DFT results

When cadmium(II) oxide [F-43m, No. 216] (at a pressure of 3 GPa) is calculated with GGA-PBEsol (remark: without LO-TO splitting), the ω_max(Γ) is 356 cm-1. When CdO (rocksalt, Fm-3m) at ambient pressure is measured, the highest zone-centre phonon is 262 cm⁻¹ (infrared measurements).
When K3Lu3SeS5 [P31m] is calculated with r2SCAN+D3(BJ), the hole eff. mass (directional harmonic avg.) is 0.512 m0 and the formation energy referenced to the P-3m1 phases of KLuSe2 and KLuS2 is 3.103 meV per atom.
When ordered Si0.5Sn0.5 [P63mc, No. 186] (biaxially strained by -1% in the (0001) plane) is calculated with MS-PBEl, the elastic strain energy is 2.910 meV per atom and the avg. in-plane stress (+ = tension) is -1.546 GPa.
We ran HSE on La2Co2NiPtAs4 [C222, No. 21] (remark: doubtful) and found that its highest phonon frequency at q = 0 for the cell used in the calculation is 226.2 cm-1.
When BaPtS6 [P-1, No. 2] is calculated with MS2 (remark: doubtful), the me* is 0.93 m0.
We ran DFT-LDA on VSe [P-6m2] (on the lattice of TiSe) and found that its calculated band-gap energy is 0.00 eV.
We ran r2SCAN+SOC on ScNi [Pm-3m, No. 221] and found that its N(E) within ~0.2 eV of EF is 0.650 states/eV per atom.
When Sr2CaZn [P4mm, No. 99] is calculated with HSE (remark: doubtful: it includes the strain energy of another functional's geometry), the formation enthalpy is -0.05 eV per atom.
We ran r²SCAN on Ag2ZnSiO4 [Pc, No. 7] (uniaxial ε_[001] = +1%, ε⊥ = 0) (remark: without LO-TO splitting) and found that its ω_max(Γ) is 922 cm-1.
When IrRhCdGa [F-43m, No. 216] is calculated with OFR2, the N(E) within ~0.2 eV of EF is 0.306 states/eV per atom and the average Fermi velocity is 7.431 10⁵ m/s.
We ran AM05 on B4AsP3 [P-43m, No. 215] and found that its me* is 0.38 m0.
We ran SevenNet-l3i5 (machine-learned potential) on Li3TaO4 [C2/m] and found that its formation enthalpy is -2.45 eV per atom.
When ScLaCuGa [F-43m] is calculated with HSE, the bulk modulus K is 67 GPa.
We ran r²SCAN on Cd4Se3O [Cm, No. 8] and found that its avg. distance from Se to its 4 NNs is 2.646 angstrom and its avg. distance from O to its 4 NNs is 2.291 angstrom.
When AgCuCdSnSeS3 [P1, No. 1] (biaxially strained by +3% in the (010) plane) is calculated with PET-MAD-S 1.6 (machine-learned potential), the atomic volume is 24.1 Å3/atom.
When ZrTaN [P4/nmm, No. 129] is calculated with r²SCAN, the phonon-limited basal-plane resistivity at 300 K is 19.16 μΩ·cm, the 300 K lattice-scattering resistivity along c is 29.05 μΩ·cm, the e-ph coupling constant is 0.549 and the mean free path le of conduction electrons at 300 K is 6.255 nm.